Simulation summary

Formula	Symmetry	System	Functional	Remark	Result	experiment
In6WO12	R-3	(0001) biaxial strain, ε = +3%	DFT (PBEsol)	-	volume 13 Å³/atom	unstrained In6WO12 (R-3): volume 12.19 Å³/atom (diffraction)
ordered Cd0.5Hg0.5S	R3m	-	DFT (PBEsol)	-	lowest optical-branch frequency at the BZ center (negative for an imaginary mode) 22.76 cm⁻¹	-
ZnNiP	P4/nmm	-	DFT (PBEsol)	-	basal-plane resistivity scaling figure of merit (ρ0λ) 9.821 10⁻¹⁶ Ω m²; (ρλ)_c 14.97 10⁻¹⁶ Ω m²; Poisson's ratio (Voigt–Reuss–Hill average) 0.318; polycrystalline longitudinal elastic wave velocity vl 5.757 km/s; polycrystalline shear wave velocity 2.973 km/s; θD from the mean sound velocity 423.4 K	-
SiHF3	Cmc2_1	at a pressure of 3 GPa	HSE06+D3	without LO-TO splitting	ω_max(Γ) 2444 cm⁻¹	-
TiAl3-type TaPt3	-	-	hybrid DFT (HSE06)	doubtful: it includes the strain energy of another functional's geometry	formation energy per atom -0.9 eV per atom	-
In4C3	R-3m	-	MACE-MPA-0 (machine-learned potential)	-	Voigt–Reuss–Hill shear modulus 20.95 GPa; Hill-averaged Young's modulus 56.27 GPa; elastic constant C11 121.7 GPa; elastic constant C12 66.30 GPa; elastic constant C13 46.92 GPa; elastic constant C33 51.36 GPa	-
Lu2InSn3O6	C2/m	-3% biaxial strain in the (010) plane	SevenNet-l3i5 (machine-learned potential)	without LO-TO splitting	ω_max(Γ) 512 cm⁻¹	-
Ga4B2N4AsP	Cm	-	SCAN+rVV10	-	directional harmonic mean hole mass ⟨1/mh*⟩⁻¹ 0.310 m_0; ΔE_mix vs. Imm2 Ga2BN2P and Imm2 Ga2BN2As 1.668 meV/atom	-
MgSO4	I-4	-0.5% uniaxial strain along [001]	DFT (r2SCAN)	-	calculated min. direct gap 6.413 eV	-
RbHS	Cmcm	on the lattice of KHS	hybrid DFT (HSE06)	-	mean distance to the closest neighbouring atom 1.956 angstrom; mean bond length between the Rb site and its 12 nearest neighbours 3.344 angstrom	-
Co2HfGa	P4/mmm	-	r²SCAN+SOC	-	calculated E_gap 0.0 eV	-
kesterite Cu2ZnSnSe4	I-4	-2% biaxial strain in the (001) plane	DFT (r2SCAN)	-	unit cell dimension a 5.585 angstrom; unit-cell parameter c 11.66 angstrom; crystallographic density Dx 5.726 g/cm3; mean distance to the closest neighbouring atom 2.427 angstrom; shortest Cu–X distance (X in the first shell) 2.398 angstrom; maximum first-shell Cu–neighbour separation r_max 2.401 angstrom	Cu2ZnSnSe4 (tetragonal, I-4): density 5.657 g/cm³ (single crystal, grown by chemical transport, X-ray density); unstrained Cu2ZnSnSe4 (I-4): a = 5.688, c = 11.338 Å (XRD)
CsPb2F5	I4/mmm	-0.8% uniaxial strain along [100]	DFT (PBEsol)	-	volume 19 Å³/atom	-
Sr2Ag2SiGe	P4mm	-	rSCAN	-	average DOS within approximately ±0.2 eV of the Fermi level 0.544 states/eV per atom	-
HfZrS2Se2	C2/m	on the lattice of HfVS2Se2	r²SCAN+rVV10	without LO-TO splitting	ω_max(Γ) 335 cm⁻¹	-
Zn5Ag3Al4	Cm	-	SevenNet-l3i5 (machine-learned potential)	-	formation energy per atom 0.0 eV per atom	-
Ti2Si3	Fdd2	-	DFT (r2SCAN)	-	bulk resistivity at room temperature 55 micro-ohm cm	-
Hf2PbN	P63/mmc	-	hybrid DFT (HSE06)	-	volume 17 Å³/atom	-
MnAl	P4/mmm	at 5 GPa	hybrid DFT (HSE06)	doubtful	volume 14 Å³/atom	-
B4PAsSb2	Pmm2	-	rev-vdW-DF2	without LO-TO splitting	ω_max(Γ) 688 cm⁻¹	-
Zr2Pd2AlSb	I-42d	-	DFT (PBEsol)	without LO-TO splitting	ω_max(Γ) 293 cm⁻¹	-
zinc-blende ZnSe	F-43m	-	PET-OMAD-S (machine-learned potential)	-	incompressibility 62 GPa	bulk modulus 61.8 GPa
MgTi5	P-6m2	-	hybrid DFT (HSE06)	-	average DOS within approximately ±0.2 eV of the Fermi level 0.531 states/eV per atom	-
BaSr2Al3Sn3H3	R3	-	DFT (PBEsol)	-	directional harmonic mean hole mass ⟨1/mh*⟩⁻¹ 0.677 m_0; Voigt–Reuss–Hill shear modulus 33.49 GPa; Hill-averaged Young's modulus 79.95 GPa; elastic constant C11 116.5 GPa; elastic constant C12 31.04 GPa	-
Ba3La3AlGa2Si3	C2	-	PET-OMat-S (machine-learned potential)	-	lowest optical-branch frequency at the BZ center (negative for an imaginary mode) 50.37 cm⁻¹	-
TaTiHf3NbSi4	Pm	-	r²SCAN+D3(BJ)	-	average DOS within approximately ±0.4 eV of the Fermi level 0.474 states/eV per atom; ΔE_mix vs. P4/m TaTiNb4Si4 and P4/m TaTiHf4Si4 -2.417 meV/atom	-
ordered BeS0.2Te0.8	R3m	-	MACE-MPA-0 (machine-learned potential)	-	lowest optical-branch frequency at the BZ center (negative for an imaginary mode) 44.79 cm⁻¹	-
AgSF6	Fm-3m	-	DFT (LDA)	without LO-TO splitting	ω_max(Γ) 559 cm⁻¹	-
Al4N3P	P3m1	-	MACE-MPA-0 (machine-learned potential)	without LO-TO splitting	ω_max(Γ) 747 cm⁻¹	-
Cs3WO3F3	R3	-	hybrid DFT (HSE06)	-	calculated E_gap 6.2 eV	-
Al4Se3S3	Cm	-1% uniaxial strain along [001]	r²SCAN+D3(BJ)	-	unit cell dimension a 19.25 angstrom; unit-cell parameter b 3.668 angstrom; unit-cell parameter c 6.242 angstrom; crystallographic density Dx 3.482 g/cm3; mean distance to the closest neighbouring atom 2.315 angstrom; shortest S–X distance (X in the first shell) 2.201 angstrom	-
V2Ru	P-3m1	cell parameters taken from Ta2Ru	MS-B86bl	-	average DOS within approximately ±0.2 eV of the Fermi level 0.719 states/eV per atom	-